Simulation summary

Task: estimate the PBEsol result for Hf2WTi2C5 (R3m).
Answer: unit-cell parameter a 3.132 Å, unit cell dimension c 38.37 Å, mass per unit volume 10.65 g/cm³, mean nearest-neighbour distance 2.195 Å, shortest W nearest-neighbour distance 2.178 Å and d_max from W to its first coordination shell 2.187 Å

Task: estimate the PBEsol result for AlGaV2Se8 (C2).
Answer: unit-cell parameter a 7.709 Å, unit-cell edge length b 10.15 Å, unit cell dimension c 7.710 Å, mass per unit volume 4.570 g/cm³, mean nearest-neighbour distance 2.300 Å and conventional unit-cell parameter β 90.02 degrees

Task: estimate the r2SCAN result for Rb3NbO8 (I-42m).
Answer: unit-cell parameter a 7.100 Å, unit cell dimension c 7.963 Å, mass per unit volume 3.949 g/cm³, mean nearest-neighbour distance 1.871 Å, shortest O nearest-neighbour distance 1.497 Å and d_max from O to its first coordination shell 1.497 Å
When it is measured, a = 7.061, c = 8.063 Å (single crystal, single-crystal X-ray diffraction).

Q: What does PBE give for copper indium oxide (R3m) (at 1.5 GPa)?
A: The unit-cell parameter a is 3.462 Å, the mass per unit volume is 6.285 g/cm³, the mean nearest-neighbour distance is 2.065 Å and the mean distance between the indium site and the 4 closest atoms is 2.123 Å.

Task: estimate the PBE result for Ca2FeMoSb4 (P-4m2) (at 6 GPa).
Answer: unit-cell parameter a 4.159 Å, unit cell dimension c 10.36 Å, mass per unit volume 6.664 g/cm³, mean nearest-neighbour distance 2.857 Å and mean distance between the Sb site and its first-shell neighbors 2.943 Å

Q: What does PBE give for TaIrCo2 (P4/mmm)?
A: The unit-cell parameter a is 3.763 Å, the unit cell dimension c is 3.713 Å, the mass per unit volume is 15.51 g/cm³, the mean nearest-neighbour distance is 2.643 Å, the shortest Ta nearest-neighbour distance is 2.643 Å and the d_max from Ta to its first coordination shell is 2.661 Å.

Q: What does PBE give for a sheet of WMoS2Se2?
A: The unit-cell parameter a is 3.249 Å, the unit-cell edge length b is 5.626 Å, the mean nearest-neighbour distance is 2.458 Å, the vertical height h between the lowest and highest atoms is 3.383 Å, the shortest S nearest-neighbour distance is 2.417 Å and the d_max from S to its first coordination shell is 2.422 Å.

Q: What does PBE give for B31 rhodium germanide?
A: The unit-cell parameter a is 5.712 Å, the unit-cell edge length b is 3.346 Å, the unit cell dimension c is 6.487 Å, the mass per unit volume is 9.404 g/cm³, the mean nearest-neighbour distance is 2.493 Å and the shortest Ge nearest-neighbour distance is 2.493 Å.
As measured, it has a = 5.704, b = 3.215, c = 6.504 Å (orthorhombic MnP-type, Pnma setting, single crystal X-ray diffraction, on the paper's own axes) and a density of 9.7 g/cm³ (orthorhombic).

Q: What does PBEsol give for hafnium nitride (P6_3/mmc)?
A: The unit-cell parameter a is 3.131 Å, the unit cell dimension c is 5.400 Å, the mass per unit volume is 13.95 g/cm³, the mean nearest-neighbour distance is 2.256 Å, the shortest N nearest-neighbour distance is 2.256 Å and the d_max from N to its first coordination shell is 2.256 Å.
Measurements on HfN (Fm-3m) find a density of 14 g/cm³ (theoretical density).

Q: What does PBE give for B2 iron monoaluminide?
A: The unit-cell parameter a is 2.883 Å, the mass per unit volume is 5.741 g/cm³, the mean nearest-neighbour distance is 2.497 Å, the shortest Fe nearest-neighbour distance is 2.497 Å and the d_max from Fe to its first coordination shell is 2.497 Å.
In the lab, it shows a = 2.908 Å (CsCl type, powder diffraction) and a density of 5.56 g/cm³.

Task: estimate the PBEsol result for Zr3Nb2O10 (C2/m).
Answer: unit-cell parameter a 11.78 Å, unit-cell edge length b 3.557 Å, unit cell dimension c 8.683 Å, mass per unit volume 6.508 g/cm³, mean nearest-neighbour distance 2.153 Å and conventional unit-cell parameter β 119.7 degrees

Task: estimate the PBEsol result for NbWO5 (Amm2) (+2.4% biaxial strain in the (001) plane).
Answer: unit-cell parameter a 3.917 Å, unit-cell edge length b 3.898 Å, unit cell dimension c 12.70 Å, mass per unit volume 6.109 g/cm³, mean nearest-neighbour distance 1.933 Å and shortest Nb nearest-neighbour distance 1.898 Å

Task: estimate the PBEsol result for Ag2CuAl (P4/mmm).
Answer: unit-cell parameter a 3.997 Å, unit cell dimension c 3.716 Å, mass per unit volume 8.568 g/cm³, mean nearest-neighbour distance 2.729 Å, shortest Al nearest-neighbour distance 2.729 Å and d_max from Al to its first coordination shell 2.826 Å

Q: What does PBE+U give for Ba5V4AgO15 (R-3m)?
A: The unit-cell parameter a is 5.723 Å and the unit cell dimension c is 36.05 Å.

Q: What does PBE give for W6ZnSiSe6 (P-6)?
A: The unit-cell parameter a is 8.297 Å, the unit cell dimension c is 4.601 Å, the mass per unit volume is 10.11 g/cm³, the mean nearest-neighbour distance is 2.677 Å, the shortest Zn nearest-neighbour distance is 3.043 Å and the d_max from Zn to its first coordination shell is 3.446 Å.

Task: estimate the r2SCAN result for K2ZrMoO6 (P4/mmm) (at 4 GPa).
Answer: unit-cell parameter a 4.011 Å, unit cell dimension c 8.068 Å, mass per unit volume 4.622 g/cm³, mean nearest-neighbour distance 2.122 Å, shortest O nearest-neighbour distance 1.844 Å and d_max from O to its first coordination shell 2.006 Å

Q: What does PBE give for Ge3SSeTe (P3m1) (-0.75% biaxial strain in the (11-20) plane)?
A: The unit-cell parameter a is 3.991 Å, the unit cell dimension c is 10.34 Å, the mass per unit volume is 5.285 g/cm³, the mean nearest-neighbour distance is 2.683 Å, the shortest Se nearest-neighbour distance is 2.673 Å and the strain component in the direction normal to (11-20) is 0.368 %.

Task: estimate the PBEsol result for PdNiIn3 (P3m1) (+1.5% uniaxial strain along [0001]).
Answer: unit-cell parameter a 4.422 Å, unit cell dimension c 5.507 Å, mass per unit volume 9.075 g/cm³, mean nearest-neighbour distance 2.697 Å, shortest In nearest-neighbour distance 2.637 Å and d_max from In to its first coordination shell 3.312 Å

Task: estimate the r2SCAN result for cubic zirconium nitride.
Answer: unit-cell parameter a 4.588 Å, mass per unit volume 7.239 g/cm³ and mean nearest-neighbour distance 2.294 Å
When ZrN (Fm-3m) is measured, a = 4.56 Å (NaCl type) and the density is 7.09 g/cm³ (fcc).

Q: What does PBE+D3(BJ) give for Ti2CS2 (I4/mmm) (at 6 GPa)?
A: The unit-cell parameter a is 4.021 Å, the unit cell dimension c is 9.221 Å, the mass per unit volume is 3.828 g/cm³, the mean nearest-neighbour distance is 2.207 Å, the shortest C nearest-neighbour distance is 2.011 Å and the d_max from C to its first coordination shell is 2.011 Å.

Q: What does PBEsol give for BaGa2As2 (P2_1/c) (-1.5% biaxial strain in the (010) plane)?
A: The unit-cell parameter a is 7.338 Å, the unit-cell edge length b is 9.995 Å, the unit cell dimension c is 7.523 Å, the mass per unit volume is 5.694 g/cm³, the mean nearest-neighbour distance is 2.647 Å and the shortest As nearest-neighbour distance is 2.495 Å.
As measured, BaGa2As2 (P21/c) has a = 7.495 Å (single crystal, single-crystal X-ray diffraction, on the paper's own axes). As measured, unstrained BaGa2As2 (phase not stated) has a density of 5.53 g/cm³ (200 K, calculated from X-ray cell).

Task: estimate the PBEsol result for KYCd2Cl8 (Cm).
Answer: unit-cell parameter a 19.63 Å, unit-cell edge length b 4.888 Å, unit cell dimension c 6.777 Å, mass per unit volume 3.250 g/cm³, mean nearest-neighbour distance 2.599 Å and conventional unit-cell parameter β 90.69 degrees

Task: estimate the r2SCAN result for W3ReO12 (Cm) (at 5 GPa).
Answer: unit-cell parameter a 10.66 Å, unit-cell edge length b 10.68 Å, mass per unit volume 7.161 g/cm³ and mean distance between the rhenium site and the 6 closest atoms 1.879 Å

Task: estimate the PBE+U result for Fe5BiO8 (R-3m).
Answer: unit-cell parameter a 6.206 Å and unit cell dimension c 15.41 Å